InAlNSb (P3m1) by PET-OMAD-S (machine-learned potential) (remark: without LO-TO splitting) -> top optical phonon 656 cm-1
Mg₄SSeTe₂ (R3m) by MACE-MPA-0 (machine-learned potential) -> lowest optical phonon at the zone centre (negative if imaginary) 31.51 cm⁻¹
cubic Rh<sub>4</sub>NiCuS<sub>8</sub> (F-43m) by MACE-MPA-0 (machine-learned potential) -> volume 16.8 Å³/atom
tetragonal Ti<sub>2</sub>PbBaO<sub>6</sub> (P4/mmm) by PBEsol -> density 7.208 g/cm³, mean distance to the nearest neighbour 2.132 Å, lattice constant a 3.956 Å, lattice constant c 7.896 Å, mean distance from the Pb site to its 12 nearest neighbours 2.780 Å
Ni3Pd (P-3m1) by PBEsol -> density of states within about 0.4 eV of the Fermi level 1.646 states/eV per atom, spin polarisation near the Fermi level -63.73 %, largest spin moment on one atom 0.805 μB
3C-silicon carbide (F-43m), uniaxial strain ∥ [001]: -0.5% by PBE+D3(BJ) (remark: without LO-TO splitting) -> top optical phonon 798 cm-1; vs expt.: unstrained SiC (3C (zinc blende), F-43m): highest zone-centre phonon 797.5 cm⁻¹ (292 K, FTIR reflectance)
Hf3ZrO8 (Cmmm) by PBEsol -> volume 10.6 Å³/atom
ZrSnS2Se2, sheet, +2% uniaxial strain along a shortest lattice vector, other dimensions held by PBEsol -> calculated band gap 0.00 eV
TiNbCo4Al2 (Pmm2) by PET-OMat-S (machine-learned potential) -> volume 13.0 Å³/atom
rhombohedral Nb<sub>2</sub>Ta<sub>2</sub>C<sub>3</sub>Si (R3m), uniaxial strain ∥ [0001]: -1.5% by MACE-MPA-0 (machine-learned potential) -> volume 12.7 Å³/atom
monoclinic Sn<sub>3</sub>Sb (Pm), keeping the Bi<sub>3</sub>Sb lattice by PBEsol -> mean distance to the nearest neighbour 3.062 Å, mean distance from the Sn site to its 6 nearest neighbours 3.229 Å
tetragonal ZrBa<sub>2</sub>Te<sub>4</sub> (I4/mmm), -1.6% isotropic strain within the (001) plane by PET-OMat-S (machine-learned potential) -> energy relative to the unstrained cell 4.232 meV/atom, mean in-plane stress, positive in tension -1.113 GPa
trigonal AlGaInP<sub>3</sub> (P3m1), +2.25% biaxial strain parallel to (11-20), zero out-of-plane strain by HSE06@PBE -> calculated band gap 1.72 eV
cubic ZnCd<sub>3</sub>Se<sub>4</sub> (P-43m) by r2SCAN -> shear modulus (Hill average) 18.03 GPa, Young's modulus (Hill average) 48.76 GPa, elastic constant C11 69.08 GPa, elastic constant C12 47.93 GPa, elastic constant C44 25.77 GPa
vanadium diselenide, atomically thin sheet, biaxial strain ε<sub>∥</sub> = -1% by PBE -> electron affinity 5.31 eV
Ge3Ta5C5Sn3 (P3m1) by rev-vdW-DF2 -> volume 17.8 Å³/atom
PbSi2CGe2 (Imm2) by PBEsol -> density 5.536 g/cm³, mean distance to the nearest neighbour 2.222 Å, lattice constant a 3.084 Å, lattice constant b 3.736 Å, lattice constant c 21.90 Å, mean distance from the Pb site to its 2 nearest neighbours 2.430 Å
tetragonal BiPbMg<sub>2</sub>Br<sub>3</sub> (P4/mmm) by LDA -> volume 29.2 Å³/atom
monoclinic Ni<sub>4</sub>Pd<sub>4</sub>Ge<sub>3</sub>Si<sub>5</sub> (Pm) by RPBE -> density of states within about 0.4 eV of the Fermi level 0.283 states/eV per atom
monoclinic SnSi<sub>3</sub>O<sub>8</sub> (C2), +3% isotropic strain within the (001) plane by PBEsol -> energy relative to the unstrained cell 1.585 meV/atom, mean in-plane stress, positive in tension 0.755 GPa
cubic Al<sub>3</sub>TiN<sub>4</sub> (P-43m) by PET-MAD-S 1.6 (machine-learned potential) -> bulk modulus 199 GPa
monoclinic Sn<sub>4</sub>Pd<sub>3</sub>Au (C2/m) by PBEsol -> energy of formation -0.40 eV/atom
K2NaCl3 (I4/mmm), -1% biaxial strain in the (001) plane by WC -> mean electron mass 0.44 m_e
trigonal gallium(III) oxide (P-3m1) by PBE -> density 5.301 g/cm³, mean distance to the nearest neighbour 1.969 Å, lattice constant a 3.031 Å, lattice constant c 7.383 Å, mean distance from the Ga site to its 7 nearest neighbours 2.212 Å; vs expt.: Ga2O3 (corundum, R-3c): density 6.44 g/cm³ (calculated from unit cell)
BaAgAs (P63/mmc) by LDA -> volume 25.9 Å³/atom; vs expt.: volume 27.32 Å³/atom (diffraction)
KInHf2O6 (P4/mmm) by SevenNet-0 (machine-learned potential) (remark: without LO-TO splitting) -> top optical phonon 736 cm-1
tetragonal Hg<sub>2</sub>GeSe<sub>4</sub> (I-4), +1% isotropic strain within the (100) plane by HSE06@PBE -> calculated band gap 1.15 eV; vs expt.: unstrained Hg2GeSe4 (low-temperature tetragonal, I-4): band gap 1.17 eV
Cd5HgTe6 (P-3m1) by PBE (remark: doubtful) -> density of states within about 0.4 eV of the Fermi level 0.358 states/eV per atom
cubic Ag<sub>7</sub>Li (Fm-3m), uniaxial strain ∥ [110]: +1.6% by LDA -> volume 15.8 Å³/atom
tetragonal LAO (I4/mcm) by LDA -> energy of formation -3.73 eV/atom; vs expt.: LaAlO3 (perovskite, R-3c): formation enthalpy -1801.6 kJ/mol (298 K)
hexagonal InCaAs (P-62m) by PET-OMAD-S (machine-learned potential) (remark: without LO-TO splitting) -> top optical phonon 247 cm-1
orthorhombic Ga<sub>3</sub>Au<sub>3</sub>Sb<sub>2</sub> (Pmm2) by PBE -> volume 23.6 Å³/atom